Calculated properties

CuAg3La4 in P4/mmm, no. 123 / r2SCAN / atomic volume 26.8 Å³/atom
Sr5Sb4O15 in P-3m1, no. 164 / HSE06 / atomic volume 13.3 Å³/atom
Pd6AgAlGa in Fmm2 / r2SCAN / atomic volume 14.9 Å³/atom
Ta2Si in Pnma, no. 62 / PBEsol / atomic volume 16.0 Å³/atom
ordered Al0.75In0.25P0.25As0.25Sb0.5 in Amm2, no. 38 / OFR2 / atomic volume 26.3 Å³/atom
zinc-blende AlAs in F-43m, no. 216 / LDA / atomic volume 22.4 Å³/atom [measured: volume = 22.67 Å³/atom (diffraction)]
PuOF in P4/nmm, no. 129 / PBEsol / atomic volume 14.4 Å³/atom
ZnLa2Ca in Immm, no. 71 / r2SCAN / atomic volume 31.5 Å³/atom
SnPbSTe in Pmm2, no. 25 / MS2 / atomic volume 28.7 Å³/atom
AlSr3O in Pm-3m, no. 221 / r2SCAN / atomic volume 27.7 Å³/atom
Zn3Ni2Pd2 in R-3m, no. 166 / r2SCAN / atomic volume 12.8 Å³/atom
RuLa5Se4 in I4/m, no. 87 / PBEsol / atomic volume 27.2 Å³/atom
ordered MnRu2Sb0.75As0.25 in Pm-3m, no. 221 / MACE-MPA-0 (machine-learned potential) / atomic volume 14.8 Å³/atom
Sn4Ni2Pd in C2/m, no. 12 / PET-MAD-S 1.6 (machine-learned potential) / atomic volume 18.8 Å³/atom
Bi6Y5La in C2/m, no. 12 / PBEsol / atomic volume 31.2 Å³/atom
BaB6 in Pm-3m, no. 221 / PBEsol / atomic volume 10.9 Å³/atom [measured: volume = 11.11 Å³/atom (diffraction)]
Pt2SeS in P4/mmm / LAK / atomic volume 17.8 Å³/atom
Ir6RuMnNb4 in C2/m, no. 12 / PBEsol (remark: doubtful: it relaxed to a cell whose proportions differ from the given one's by over 8%) / atomic volume 14.7 Å³/atom
GaAg2BO4 in I-4, no. 82 / r2SCAN+rVV10 / atomic volume 11.1 Å³/atom
RhFeS4 in P2_1/c, no. 14 / PBEsol / atomic volume 13.7 Å³/atom
WN2 in P6_422, no. 181 / r2SCAN / atomic volume 20.7 Å³/atom [measured: WN2 (R-3m): volume = 13.18 Å³/atom (diffraction)]
Al5AsTe4 in Immm, no. 71 / PET-OMAD-S (machine-learned potential) / atomic volume 22.8 Å³/atom
Sn6CuAg5 in R-3 / PET-MAD-S 1.6 (machine-learned potential) / atomic volume 22.5 Å³/atom
Co4IrPtPd2Si4 in I-42m / r2SCAN / atomic volume 13.6 Å³/atom